When BaMgZnGa2 (space group I-4m2) (+2% uniaxial strain along [110]) is calculated with r2SCAN, the length of lattice vector a is 4.617 Å, the unit cell dimension c is 11.24 Å, the mass per unit volume is 5.081 g cm⁻³, the avg. NN distance r_NN is 2.843 Å, the minimum distance from Ga to its nearest neighbors is 2.612 Å and the maximum first-shell bond length around gallium is 2.755 Å. When TaFe2Ni (space group P4/mmm) (at 2.5 gigapascals) is calculated with r2SCAN, the length of lattice vector a is 3.636 Å, the unit cell dimension c is 3.721 Å, the mass per unit volume is 11.86 g cm⁻³, the avg. NN distance r_NN is 2.571 Å and the average Ta-site bond length (12 nearest neighbors) is 2.591 Å. When ordered BaS0.25Se0.75 (space group Cmmm) is calculated with r2SCAN, the length of lattice vector a is 9.324 Å, the lattice parameter b is 13.18 Å, the unit cell dimension c is 4.661 Å, the mass per unit volume is 4.743 g cm⁻³, the avg. NN distance r_NN is 3.278 Å and the minimum distance from Ba to its nearest neighbors is 3.260 Å. When chalcopyrite ZnGeAs2 (biaxially strained by +1.2% in the (110) plane) is calculated with r2SCAN, the length of lattice vector a is 5.690 Å, the unit cell dimension c is 11.34 Å, the mass per unit volume is 5.211 g cm⁻³, the avg. NN distance r_NN is 2.452 Å, the minimum distance from Ge to its nearest neighbors is 2.451 Å and the maximum first-shell bond length around germanium is 2.463 Å. Experiment gives unstrained ZnGeAs2 (I-42d) a density of 5.26 g/cm³ (298 K, pycnometry). Experiment gives unstrained ZnGeAs2 (chalcopyrite, I-42d) a = 5.672, c = 11.153 Å (298 K). We ran r2SCAN+rVV10 on hexagonal MoTe2 (biaxially strained by +2% in the (0001) plane) and found that its length of lattice vector a is 3.617 Å, its unit cell dimension c is 14.06 Å, its mass per unit volume is 7.322 g cm⁻³, its avg. NN distance r_NN is 2.739 Å, its minimum distance from Mo to its nearest neighbors is 2.739 Å and its maximum first-shell bond length around molybdenum is 2.739 Å. Measurements on unstrained MoTe2 (2H, P63/mmc) find a = 3.519, c = 13.964 Å (slightly Te-deficient, MoTe2-x with x 0.01 to 0.1). Measurements on unstrained MoTe2 (hexagonal, P63/mmc) find a density of 7.7 g/cm³ (298 K). When TiSiC2 (space group P3m1) (at 9 GPa) is calculated with r2SCAN, the length of lattice vector a is 3.203 Å, the unit cell dimension c is 5.016 Å, the mass per unit volume is 3.724 g cm⁻³, the avg. NN distance r_NN is 1.890 Å, the minimum distance from C to its nearest neighbors is 1.852 Å and the maximum first-shell bond length around carbon is 2.084 Å. We ran r2SCAN on ScNiC2 (space group Amm2) and found that its length of lattice vector a is 3.282 Å, its lattice parameter b is 4.429 Å, its unit cell dimension c is 5.819 Å, its mass per unit volume is 5.012 g cm⁻³ and its avg. NN distance r_NN is 1.773 Å. When TiS2 (space group P42/mnm) is calculated with r2SCAN, the length of lattice vector a is 5.865 Å, the unit cell dimension c is 3.423 Å, the mass per unit volume is 3.158 g cm⁻³, the avg. NN distance r_NN is 2.369 Å, the minimum distance from S to its nearest neighbors is 2.369 Å and the maximum first-shell bond length around sulfur is 2.509 Å. Experiment gives TiS2 (CdI2 type, P-3m1) a density of 3.242 g/cm³ (single crystal, measured density). When MgSnGe2O6 (space group R3) is calculated with r2SCAN+rVV10, the length of lattice vector a is 5.020 Å, the unit cell dimension c is 18.61 Å, the mass per unit volume is 4.715 g cm⁻³ and the avg. NN distance r_NN is 1.930 Å. When B3N2P (space group C222) is calculated with r2SCAN, the length of lattice vector a is 3.964 Å, the lattice parameter b is 11.84 Å, the unit cell dimension c is 3.962 Å, the mass per unit volume is 3.266 g cm⁻³ and the avg. NN distance r_NN is 1.676 Å. When wurtzite InAs (space group P63mc) is calculated with r2SCAN, the length of lattice vector a is 4.310 Å, the unit cell dimension c is 7.083 Å, the mass per unit volume is 5.530 g cm⁻³, the avg. NN distance r_NN is 2.643 Å and the mean interatomic distance between indium and its 4 nearest neighbouring atoms is 2.645 Å. Experimentally, it has a = 4.274 Å (wurtzite). Experimentally, InAs (cubic, F-43m) has a density of 5.67 g/cm³ (298 K). We ran r2SCAN on MgHf2Au3 (space group P4/mmm) (at 10 gigapascals) and found that its length of lattice vector a is 3.077 Å, its unit cell dimension c is 11.00 Å, its mass per unit volume is 15.49 g cm⁻³, its avg. NN distance r_NN is 2.822 Å, its minimum distance from Au to its nearest neighbors is 2.754 Å and its maximum first-shell bond length around gold is 3.077 Å. We ran HSE06 on MgHgSi2P4 (space group I-4) and found that its length of lattice vector a is 5.667 Å, its unit cell dimension c is 10.43 Å, its mass per unit volume is 4.016 g cm⁻³, its avg. NN distance r_NN is 2.326 Å and its mean interatomic distance between silicon and its 4 nearest neighbouring atoms is 2.253 Å. We ran r2SCAN on Tl2HfBr2I4 (space group C2/m) and found that its length of lattice vector a is 13.30 Å, its lattice parameter b is 8.111 Å, its unit cell dimension c is 8.106 Å, its mass per unit volume is 6.005 g cm⁻³, its avg. NN distance r_NN is 2.904 Å and its β angle of the conventional unit cell is 127.5 deg. When Mg2LaZn2 (space group I4/mmm) (biaxially strained by -3% in the (110) plane) is calculated with r2SCAN, the length of lattice vector a is 4.361 Å, the unit cell dimension c is 11.66 Å, the mass per unit volume is 4.773 g cm⁻³, the avg. NN distance r_NN is 2.732 Å, the minimum distance from Mg to its nearest neighbors is 2.758 Å and the maximum first-shell bond length around magnesium is 3.167 Å. We ran PBEsol on GdIr2Ga2 (space group I4/mmm) (+2% [001] uniaxial strain) and found that its length of lattice vector a is 4.165 Å, its unit cell dimension c is 10.17 Å, its mass per unit volume is 12.82 g cm⁻³, its avg. NN distance r_NN is 2.603 Å, its minimum distance from Ir to its nearest neighbors is 2.455 Å and its maximum first-shell bond length around iridium is 2.455 Å. We ran PBEsol on HfPtSi (space group Pnma) and found that its length of lattice vector a is 6.519 Å, its lattice parameter b is 3.867 Å, its unit cell dimension c is 7.495 Å, its mass per unit volume is 14.12 g cm⁻³ and its avg. NN distance r_NN is 2.546 Å. Experiment gives HfPtSi (Pnma) a = 6.55, b = 3.881, c = 7.505 Å (quoted from experiment, on the paper's own axes). We ran r2SCAN on monoclinic HfO2 (space group P21/c) (at 6 GPa) and found that its length of lattice vector a is 5.041 Å, its lattice parameter b is 5.180 Å, its unit cell dimension c is 5.186 Å, its mass per unit volume is 10.45 g cm⁻³, its avg. NN distance r_NN is 2.059 Å and its minimum distance from O to its nearest neighbors is 2.029 Å. Measurements on HfO2 (P21/c) find a = 5.117, b = 5.175, c = 5.291 Å (on the paper's own axes). Measurements on HfO2 (monoclinic, baddeleyite type, P21/c) at ambient pressure find a density of 10.108 g/cm³ (298 K, X-ray density). When Ti2VAl2 (space group Amm2) is calculated with r2SCAN, the length of lattice vector a is 2.676 Å, the lattice parameter b is 4.342 Å, the unit cell dimension c is 13.24 Å, the mass per unit volume is 4.332 g cm⁻³ and the avg. NN distance r_NN is 2.605 Å. We ran r2SCAN on Zn3Al2Se6 (space group R3) and found that its length of lattice vector a is 6.871 Å, its unit cell dimension c is 19.32 Å, its mass per unit volume is 4.564 g cm⁻³, its avg. NN distance r_NN is 2.396 Å and its mean interatomic distance between zinc and its 4 nearest neighbouring atoms is 2.459 Å. We ran r2SCAN on L12 YAl3 and found that its length of lattice vector a is 4.240 Å, its mass per unit volume is 3.700 g cm⁻³ and its avg. NN distance r_NN is 2.998 Å. Experiment gives YAl3 (phase not stated) a density of 3.613 g/cm³ (X-ray density). When BaZrO3 (space group I4/mcm) (biaxially strained by -1.5% in the (001) plane) is calculated with PBEsol, the length of lattice vector a is 5.809 Å, the unit cell dimension c is 8.459 Å, the mass per unit volume is 6.435 g cm⁻³, the avg. NN distance r_NN is 2.219 Å, the minimum distance from Zr to its nearest neighbors is 2.073 Å and the maximum first-shell bond length around zirconium is 2.115 Å. As measured, unstrained BaZrO3 (cubic, Pm-3m) has a density of 6.26 g/cm³ (theoretical density). When Ba3ZrTi2O9 (space group P-3m1) is calculated with HSE06, the length of lattice vector a is 5.719 Å, the unit cell dimension c is 7.015 Å, the mass per unit volume is 6.208 g cm⁻³ and the avg. NN distance r_NN is 2.157 Å. We ran r2SCAN on K4InI3Br2 (space group C2/m) (+3% uniaxial strain along [010]) and found that its length of lattice vector a is 15.35 Å, its lattice parameter b is 7.111 Å, its unit cell dimension c is 10.86 Å, its mass per unit volume is 3.207 g cm⁻³, its avg. NN distance r_NN is 3.355 Å and its minimum distance from In to its nearest neighbors is 3.439 Å. We ran r2SCAN on K3InBr4 (space group I4/mmm) (biaxially strained by +1.2% in the (001) plane) and found that its length of lattice vector a is 6.688 Å, its unit cell dimension c is 13.20 Å, its mass per unit volume is 3.103 g cm⁻³, its avg. NN distance r_NN is 3.297 Å, its minimum distance from In to its nearest neighbors is 3.318 Å and its maximum first-shell bond length around indium is 3.344 Å. When huanzalaite (MgWO4) (biaxially strained by +1% in the (001) plane) is calculated with HSE06, the length of lattice vector a is 4.738 Å, the lattice parameter b is 5.742 Å, the unit cell dimension c is 4.886 Å, the mass per unit volume is 6.801 g cm⁻³, the avg. NN distance r_NN is 1.868 Å and the minimum distance from O to its nearest neighbors is 1.784 Å. Experimentally, MgWO4 (P2/c) has a = 4.688 Å (single crystal, 293 K, single-crystal X-ray diffraction, on the paper's own axes). Experimentally, unstrained MgWO4 (P2/c) has a density of 6.89 g/cm³. We ran r2SCAN on Sc2ZrN3 (space group Immm) (-1.5% uniaxial strain along [010]) and found that its length of lattice vector a is 3.212 Å, its lattice parameter b is 4.449 Å, its unit cell dimension c is 9.635 Å, its mass per unit volume is 5.383 g cm⁻³, its avg. NN distance r_NN is 2.224 Å and its minimum distance from N to its nearest neighbors is 2.224 Å. We ran r2SCAN on SrLaAg2Sb2 (space group P-3m1) and found that its length of lattice vector a is 4.732 Å, its unit cell dimension c is 8.645 Å, its mass per unit volume is 6.792 g cm⁻³ and its avg. NN distance r_NN is 2.966 Å. We ran r2SCAN on ordered Sc0.75Ga0.25N (space group Cmmm) (biaxially strained by -0.5% in the (010) plane) and found that its length of lattice vector a is 6.202 Å, its lattice parameter b is 9.038 Å, its unit cell dimension c is 3.127 Å, its mass per unit volume is 4.939 g cm⁻³, its avg. NN distance r_NN is 2.187 Å and its minimum distance from Ga to its nearest neighbors is 2.156 Å. When KGaPH (space group P3m1) is calculated with r2SCAN, the length of lattice vector a is 3.923 Å, the unit cell dimension c is 5.968 Å, the mass per unit volume is 2.939 g cm⁻³ and the avg. NN distance r_NN is 2.053 Å. When LiMgPtSb (space group F-43m) is calculated with r2SCAN, the length of lattice vector a is 6.480 Å, the mass per unit volume is 8.496 g cm⁻³ and the avg. NN distance r_NN is 2.806 Å. In the lab, it shows a = 6.308 Å (filled zincblende type). When alpha-BeO (-2.25% [0001] uniaxial strain) is calculated with r2SCAN, the length of lattice vector a is 2.704 Å, the unit cell dimension c is 4.277 Å, the mass per unit volume is 3.066 g cm⁻³, the avg. NN distance r_NN is 1.628 Å, the minimum distance from O to its nearest neighbors is 1.628 Å and the maximum first-shell bond length around oxygen is 1.643 Å. In the lab, unstrained BeO (hexagonal, P63mc) shows a = 2.69, c = 4.37 Å. In the lab, unstrained BeO (wurtzite, P63mc) shows a density of 3.01 g/cm³ (X-ray density).